Calculated properties

## CsAgBr2 (R-3m, rhombohedral)
r²SCAN results
formation energy: -1.26 eV atom⁻¹

## KLiCdTe2 (P3m1, trigonal)
LDA results
remark: doubtful: it includes the strain energy of another functional's geometry
formation energy: -0.81 eV atom⁻¹

## manganese(II) hexafluorotitanate (R-3, rhombohedral)
BLYP results
remark: doubtful: it includes the strain energy of another functional's geometry
formation energy: -3.28 eV atom⁻¹

## LaCu4Pd (F-43m, cubic)
LDA results
formation energy: -0.26 eV atom⁻¹

## MgCd3SeTe3 (P3m1)
HSE results
formation energy: -0.74 eV atom⁻¹

## K3NaZn2Se4 (Cm, monoclinic)
LDA results
formation energy: -1.02 eV atom⁻¹

## Te4Sb3AsSe2 (Cm)
PET-OMat-S+D3(BJ) (machine-learned potential) results
formation energy: -0.16 eV atom⁻¹

## HfTi3P4 (Pm-3m, cubic)
r²SCAN results
formation energy: -1.24 eV atom⁻¹

## Zn2Ag2Al (I4/mmm, tetragonal)
HSE results
formation energy: -0.01 eV atom⁻¹

## Rh2Al2Sn (P-3m1)
optB86b-vdW results
formation energy: -0.63 eV atom⁻¹

## NbMoPd (P4/nmm, tetragonal)
PET-OMAD-S (machine-learned potential) results
formation energy: -0.22 eV atom⁻¹

## Cs2As2TeSSe4 (P1, triclinic)
r²SCAN results
formation energy: -0.52 eV atom⁻¹

## Cs2LaBiTe4 (P2/m, monoclinic)
vdW-DF-cx results
formation energy: -1.15 eV atom⁻¹

## FeNiAl2 (P4/mmm)
mBEEF results
formation energy: -0.60 eV atom⁻¹
experimental value: AlFe0.5Ni0.5 (alloy, Pm-3m): formation enthalpy = -89 kJ/mol (high-temperature direct synthesis calorimetry)

## NbWSi (Fmmm, orthorhombic)
r²SCAN results
formation energy: -0.38 eV atom⁻¹

## Y3BiO4Se2 (Amm2, orthorhombic)
HSE results
formation energy: -2.68 eV atom⁻¹

## Rb2PtC2 (P-3m1, trigonal)
GGA-PBEsol results
formation energy: -0.02 eV atom⁻¹

## AgInSO5 (C2/c)
MACE-MPA-0 (machine-learned potential) results
formation energy: -1.33 eV atom⁻¹

## LaAgSb (I4_1md, tetragonal)
LDA results
remark: doubtful: it includes the strain energy of another functional's geometry
formation energy: -0.72 eV atom⁻¹

## TaNiGe (P-6m2, hexagonal)
HSE results
remark: doubtful: it includes the strain energy of another functional's geometry
formation energy: -0.38 eV atom⁻¹

## In2Al2SbAs3 (Cm, monoclinic)
rev-vdW-DF2 results
formation energy: -0.26 eV atom⁻¹

## K2AcLuSe4 (P2/m, monoclinic)
MACE-MPA-0 (machine-learned potential) results
formation energy: -1.75 eV atom⁻¹

## yttrium sesquiselenide (R-3c, rhombohedral)
r²SCAN+SOC results
formation energy: -2.18 eV atom⁻¹

## Ag2CdGeSeTe3 (Cm, monoclinic)
rSCAN results
remark: doubtful: it includes the strain energy of another functional's geometry
formation energy: -0.24 eV atom⁻¹